{"compound": "Zr3W2Al3B", "space_group": "No. 193", "method": "a learned potential, quasi-harmonic to first order, on a structure that the potential relaxed and DFT didn't", "α_c (300 K, MLIP) [ppm/K]": 4.4}
{"compound": "VNiP", "space_group": "No. 62", "method": "a learned potential, quasi-harmonic to first order, on a structure that the potential relaxed and DFT didn't", "α_c (300 K, MLIP) [ppm/K]": 9.6}
{"compound": "LaTbO3", "space_group": "No. 156", "method": "a learned potential, quasi-harmonic to first order, on a structure that the potential relaxed and DFT didn't", "α_c (300 K, MLIP) [ppm/K]": 17.0}
{"compound": "PrNi2As2", "space_group": "No. 139", "method": "a learned potential, quasi-harmonic to first order, on a structure that the potential relaxed and DFT didn't", "α_c (300 K, MLIP) [ppm/K]": 6.0}
{"compound": "Pt2AlTaO8", "space_group": "No. 71", "method": "a learned potential, quasi-harmonic to first order, on a structure that the potential relaxed and DFT didn't", "α_c (300 K, MLIP) [ppm/K]": 3.9}
{"compound": "Ba2La2Sb3", "space_group": "No. 199", "method": "a learned potential, quasi-harmonic to first order, on a structure that the potential relaxed and DFT didn't", "α_c (300 K, MLIP) [ppm/K]": 12.5}
{"compound": "La4MgRh6Ge6", "space_group": "No. 229", "method": "PET-MAD, quasi-harmonic to first order, on a structure that the potential relaxed and DFT didn't", "α_c (300 K, MLIP) [ppm/K]": 10.5}
{"compound": "Zr4NbZn3", "space_group": "No. 229", "method": "a learned potential, quasi-harmonic to first order, on a structure that the potential relaxed and DFT didn't", "α_c (300 K, MLIP) [ppm/K]": 9.2}
{"compound": "PrPd2Hg4In3", "space_group": "No. 139", "method": "a learned potential, quasi-harmonic to first order, on a structure that the potential relaxed and DFT didn't", "α_c (300 K, MLIP) [ppm/K]": 11.4}
{"compound": "TbScNi2", "space_group": "No. 225", "method": "a learned potential, quasi-harmonic to first order, on a structure that the potential relaxed and DFT didn't", "α_c (300 K, MLIP) [ppm/K]": 13.2}
{"compound": "LaNiAsN", "space_group": "P4/nmm", "method": "a learned potential, quasi-harmonic to first order, on a structure that the potential relaxed and DFT didn't", "α_c (300 K, MLIP) [ppm/K]": 4.1}
{"compound": "TbRh2P2", "space_group": "No. 129", "method": "a learned potential, quasi-harmonic to first order, on a structure that the potential relaxed and DFT didn't", "α_c (300 K, MLIP) [ppm/K]": 4.5}
{"compound": "Cu3Ge4As7", "space_group": "No. 146", "method": "a learned potential, quasi-harmonic to first order, on a structure that the potential relaxed and DFT didn't", "α_c (300 K, MLIP) [ppm/K]": 7.3}
{"compound": "Zr3Nb2Pb3As", "space_group": "No. 193", "method": "a learned potential, quasi-harmonic to first order, on a structure that the potential relaxed and DFT didn't", "α_c (300 K, MLIP) [ppm/K]": 11.3}
{"compound": "La4Pt3", "space_group": "No. 220", "method": "a learned potential, quasi-harmonic to first order, on a structure that the potential relaxed and DFT didn't", "α_c (300 K, MLIP) [ppm/K]": 11.1}
{"compound": "CaZr4P5", "space_group": "No. 87", "method": "a learned potential, quasi-harmonic to first order, on a structure that the potential relaxed and DFT didn't", "α_c (300 K, MLIP) [ppm/K]": 9.1}
{"compound": "Zr5NiSb3", "space_group": "No. 193", "method": "a learned potential, quasi-harmonic to first order, on a structure that the potential relaxed and DFT didn't", "α_c (300 K, MLIP) [ppm/K]": 13.2}
{"compound": "ScCu4P2", "space_group": "No. 136", "method": "a learned potential, quasi-harmonic to first order, on a structure that the potential relaxed and DFT didn't", "α_c (300 K, MLIP) [ppm/K]": 15.5}
{"compound": "Ca5Rh6Sb6", "space_group": "No. 229", "method": "a learned potential, quasi-harmonic to first order, on a structure that the potential relaxed and DFT didn't", "α_c (300 K, MLIP) [ppm/K]": 11.2}
{"compound": "T′-Sm2CuO4", "space_group": "I4/mmm", "method": "a learned potential, quasi-harmonic to first order, on a structure that the potential relaxed and DFT didn't", "α_c (300 K, MLIP) [ppm/K]": 15.3, "expt.": "linear thermal expansion coefficient 15.9 10⁻⁶/K (along c, 298 to 1123 K, high-temperature powder XRD)"}
{"compound": "Cr2Fe3B4", "space_group": "No. 71", "method": "a learned potential, quasi-harmonic to first order, on a structure that the potential relaxed and DFT didn't", "α_c (300 K, MLIP) [ppm/K]": 3.9}
{"compound": "ScZr3Nb2Sn3", "space_group": "P63/mcm", "method": "a learned potential, quasi-harmonic to first order, on a structure that the potential relaxed and DFT didn't", "α_c (300 K, MLIP) [ppm/K]": 12.0}
{"compound": "Zr5CuPb3", "space_group": "No. 193", "method": "a learned potential, quasi-harmonic to first order, on a structure that the potential relaxed and DFT didn't", "α_c (300 K, MLIP) [ppm/K]": 14.4}
{"compound": "CaTaN2", "space_group": "No. 166", "method": "a learned potential, quasi-harmonic to first order, on a structure that the potential relaxed and DFT didn't", "α_c (300 K, MLIP) [ppm/K]": 9.0}
{"compound": "MgZnMo3N5", "space_group": "No. 156", "method": "a learned potential, quasi-harmonic to first order, on a structure that the potential relaxed and DFT didn't", "α_c (300 K, MLIP) [ppm/K]": 7.0}
{"compound": "Tb2Rh3In", "space_group": "R-3m", "method": "a learned potential, quasi-harmonic to first order, on a structure that the potential relaxed and DFT didn't", "α_c (300 K, MLIP) [ppm/K]": 15.5}
{"compound": "Gd2Ni3B6", "space_group": "No. 65", "method": "a learned potential, quasi-harmonic to first order, on a structure that the potential relaxed and DFT didn't", "α_c (300 K, MLIP) [ppm/K]": 12.3}